Calculated properties

SevenNet-0 (machine-learned potential) run on orthorhombic TaScO4 (Cmc21, #36) (remark: without LO-TO splitting) finished: highest phonon wavenumber at q = 0 (without LO–TO splitting) = 925 1/cm
HSE06@PBE run on orthorhombic ordered GeS0.25Se0.75 (Pmc21, #26) (remark: doubtful: the step to a band edge, which was taken from another method's bands, may not hold here) finished: computed VBM–CBM gap = 1.23 eV [experiment: GeS0.25Se0.75 (alloy, Pnma): band gap 1.27 eV (nanostructure, diffuse reflectance)]
r2SCAN0 run on orthorhombic ordered W0.5Mo0.5S0.5Te1.5 (Imm2, #44) finished: computed lowest direct bandgap = 1.405 eV
PBEsol run on tetragonal ScLaPbO4 (I4mm, #107) finished: atomic volume = 14.5 Å3/atom